DFT results

[DD-RSH-CAM with spin-orbit coupling] LuAl(BO3)2 (R-3): calculated band-gap energy = 9.84 eV
[r²SCAN] Lu7P3S6 (P-31m), no spin: average volume per atom = 22.9 A^3/atom
[r²SCAN+rVV10] Tl2TeCl6 (#227): average volume per atom = 84.2 A^3/atom [measured: Tl2TeCl6 (Fm-3m): volume 28.68 Å³/atom (diffraction)]
[PBE linear response] Mn2Co3NiGe2 (#122), transition: Curie: Weiss temperature from linear-response exchange parameters = 859 K, spin-wave bandwidth (linear response) = 650 meV
[HSE] Pb3Zn3WO6(PO4)2 (P321): calculated min. direct gap = 4.62 eV, calculated band gap including spin-orbit coupling = 4.42 eV, crystal density = 6.66 g/cm3, decomposition energy ΔE_d (compound minus competing phases) = -1 meV/atom
[r²SCAN] Ca5ZnSn3 (#193): calculated band-gap energy = 0.00 eV
[r²SCAN] beta-chromium phosphate: crystal density = 3.95 g/cm3, cohesive energy (E_coh) = 5.46 eV/atom
[HSE] Ba3Dy4O9 (P-62c) (remark: 4f levels left out): calculated min. direct gap = 4.49 eV